Calculated properties

## Hf₃ZrSe₈ (P-3m1, trigonal)
r2SCAN+rVV10 results
conduction-band effective mass: 0.44 m_e

## ZB InP
MACE-MPA-0 (machine-learned potential) results
volume: 26.7 Å³/atom
measured: volume 25.27 Å³/atom (diffraction)

## RuGe(110) (Pm-3m, cubic), slab thickness = 17.2 Å
r²SCAN results
work function φ: 4.82 eV

## vacancy-ordered double perovskite Cs2TeCl6 (Fm-3m), (111) surface, 18.1 Å film
GGA-PBE results
electron affinity (EA): 3.59 eV

## YAlO₃(11-20) (R-3c, rhombohedral), slab thickness = 5.3 Å
GGA-PBE results
average nearest-neighbour interatomic distance: 1.928 Å
slab thickness between the outermost nuclei: 4.490 Å
separation of the closest pair of atoms: 1.817 Å

## TaNb3 (Fm-3m), (110) surface, 9.3 Å film
GGA-PBEsol results
work function φ: 4.69 eV

## Sn₇Si (P-43m, cubic)
GFN1-xTB (tight binding) results
volume: 32.5 Å³/atom

## TaWO₄(110) (I4₁md, tetragonal), slab thickness = 4.9 Å
GGA-PBEsol results
work function φ: 4.65 eV

## NbWMo2S8 (P3m1)
rev-vdW-DF2 results
near-Fermi-level density of states (DOS, window half-width ≈ 0.4 eV): 0.187 states/eV per atom

## Eu₃Sb₅O₁₂ (I-43m, cubic), neutral native O interstitial, supercell of 40 atoms
HSE06 results
calculated E_LUMO − E_HOMO: 1.848 eV
total spin magnetic moment of the cell: 36 Bohr magnetons
highest spin moment of any atom: 5.886 Bohr magnetons

## B₃Sb₂As(100) (Imm2, orthorhombic), slab thickness = 7.2 Å
LDA results
ionization potential: 5.19 eV

## monoclinic HfO2 (P21/c), Nb substituting for Hf, 25% Nb
GGA-PBE results
total spin magnetic moment of the cell: 1 Bohr magnetons
highest spin moment of any atom: 0.698 Bohr magnetons

## SnSiO₄(010) (Cmmm, orthorhombic), slab thickness = 13.0 Å
LDA results
electron affinity (EA): 6.55 eV

## MgZnO₂(11-20) (R-3m, rhombohedral), slab thickness = 9.1 Å
GGA-PBE results
calculated minimum direct band gap: 1.065 eV
measured: MgZnO2 (alloy, P63mc): band gap 4.5 eV (film)

## HfMoN₂ (P-6m2, hexagonal)
PET-OMat-S (machine-learned potential) results
E_f: -0.96 eV/atom

## Mg₆Zn₆S₅ClSe₆ (Cm, monoclinic), dopants on nearby sites
GGA-PBEsol results
remark: doubtful: it includes the strain energy of another functional's geometry
defect pairing energy (negative when pairing is favourable): 0.033 eV

## HfSnS₂Se₂ (Pm, monoclinic)
RPBE results
calculated energy band gap: 0.00 eV

## cubic AlAs(110), slab thickness = 10.0 Å
GGA-PBE results
remark: doubtful: it includes the strain energy of another functional's geometry
E_surf: 0.76 J/m²

## V2N (I41/amd), (110) surface, 4.2 Å film
GGA-PBE results
work function φ: 3.67 eV

## TiGeO4 (I41/a), (001) surface, 10.2 Å film
GGA-PBEsol results
ionization potential: 7.23 eV

## NaSb₃F₁₀ (P6₃, hexagonal)
r2SCAN+D3(BJ)-ATM results
calculated widest gap in the density of states around EF: 5.500 eV
calculated E_LUMO − E_HOMO: 5.500 eV
measured: band gap 5.0 eV

## β-GaS (P63/mmc), sheet, 4 layers
LDA results
calculated energy band gap: 1.60 eV
measured: GaS (hexagonal layered, P63/mmc): optical gap 3.02 eV (few layers, film, 2 layers, UV-visible absorption spectroscopy)

## MgCdTe₂(11-20) (P3m1, trigonal), slab thickness = 9.2 Å
GGA-PBEsol results
ionization potential: 5.67 eV

## Ba₃Al₂Si₂(100) (Immm, orthorhombic), slab thickness = 4.3 Å
GGA-PBEsol results
average nearest-neighbour interatomic distance: 2.804 Å
slab thickness between the outermost nuclei: 3.162 Å
separation of the closest pair of atoms: 2.360 Å

## GeSb2Se4 (R3m)
r2SCAN+rVV10 results
hole effective mass (harmonic mean over directions): 0.149 m_e

## Ti₅NbC₃N₃ (Cm, monoclinic)
r²SCAN results
near-Fermi-level density of states (DOS, window half-width ≈ 0.4 eV): 0.318 states/eV per atom

## BaSrHfTiO₆ (Cm, monoclinic)
MACE-MPA-0 (machine-learned potential) results
E_f: -3.38 eV/atom

## Ni₂GeSi(100) (P2₁, monoclinic), slab thickness = 9.1 Å
MACE-MPA-0 (machine-learned potential) results
E_surf: 0.72 J/m²

## Ru₂SnSeS₂ (Pc, monoclinic)
GGA-PBEsol results
remark: without LO-TO splitting
ω_max(Γ): 454 1/cm

## PtNiSe₂ (R3m, rhombohedral), two-dimensional crystal, 4L
LDA results
calculated energy band gap: 0.00 eV

## HfZrSe₂Te₂ (P2/m, monoclinic), two-dimensional crystal, 4L
GGA-PBE results
near-Fermi-level density of states (DOS, window half-width ≈ 0.2 eV): 0.196 states/eV per atom

## In₂SiGeO₇ (Cm, monoclinic)
GGA-PBEsol results
avg. distance from Ge to its 4 NNs: 1.756 Å
avg. distance from Si to its 4 NNs: 1.644 Å